We ran TASK on copper(I) chromite in Cmcm (external pressure of 3 GPa) and found that its maximum site-projected spin moment is 2.988 Bohr magnetons. Experimentally, CuCrO2 (R-3m) has an ordered moment of 2.8 μB (for Cr, give or take 0.2, the largest moment of an elliptical helix, at 5 K, by neutron diffraction, on a single crystal). We ran GGA-PBEsol on NiSnF6 in R-3 (-1% uniaxial strain along [0001]) and found that its maximum site-projected spin moment is 1.689 Bohr magnetons, its elastic strain energy is 0.232 meV/atom and its uniaxial stress (tension positive) is -0.563 GPa. When Eu1 In2 Mg6 in P4/mmm is calculated with r²SCAN, the maximum site-projected spin moment is 6.527 Bohr magnetons. We ran r2SCAN+rVV10 on Br3 Cl1 V1 in Pmn2<sub>1</sub> (external pressure of 2 GPa) and found that its maximum site-projected spin moment is 0.976 Bohr magnetons. When MnGa2S4 in I-4 is calculated with GGA-PBEsol, the maximum site-projected spin moment is 4.097 Bohr magnetons. When Mg1 O3 V1 in Cmcm (-1% uniaxial deformation along [001]) is calculated with AM05, the maximum site-projected spin moment is 0.977 Bohr magnetons. We ran optB88-vdW on In3 V4 in P6/mmm (fixed Ti<sub>4</sub>In<sub>3</sub> cell) (remark: doubtful) and found that its maximum site-projected spin moment is 1.567 Bohr magnetons. We ran optB86b-vdW+U on Ca1 Ni4 O8 in R-3m (biaxial ε<sub>∥</sub> = +0.5%, (0001) plane) and found that its maximum site-projected spin moment is 1.782 Bohr magnetons. When Ni1 Sr1 in P6<sub>3</sub>/mmc (fixed BaNi cell) is calculated with r²SCAN, the maximum site-projected spin moment is 0.707 Bohr magnetons. When Cu1 In1 Ti2 in P4/mmm is calculated with GGA-PBEsol (remark: doubtful), the maximum site-projected spin moment is 0.177 Bohr magnetons. We ran HISS on As6 C6 Mn2 Ru1 in P-31m and found that its maximum site-projected spin moment is 4.605 Bohr magnetons. We ran r²SCAN on Cd4 Mn1 Se2 Te3 in Imm2 (remark: not the ground state) and found that its maximum site-projected spin moment is 4.553 Bohr magnetons. When Br4 O4 Sc3 V1 in Fmm2 (external pressure of 6 GPa) is calculated with vdW-DF2, the maximum site-projected spin moment is 1.792 Bohr magnetons. When kutnahorite (CaMnC<sub>2</sub>O<sub>6</sub>) is calculated with WC, the maximum site-projected spin moment is 4.401 Bohr magnetons. When orthorhombic copper metagermanate in Pmma (ε = -1.5% along [010], all other strain components zero) is calculated with PBEsol+SOC (remark: not the ground state), the maximum site-projected spin moment is 0.610 Bohr magnetons and the largest single-atom μ<sub>orb</sub> (magnitude) is 0.056 Bohr magnetons. When PbMnF6 in R-3 (on the lattice of PbReF6) is calculated with r²SCAN (remark: doubtful: it relaxed to a cell whose proportions differ from the given one's by over 8%), the maximum site-projected spin moment is 2.592 Bohr magnetons.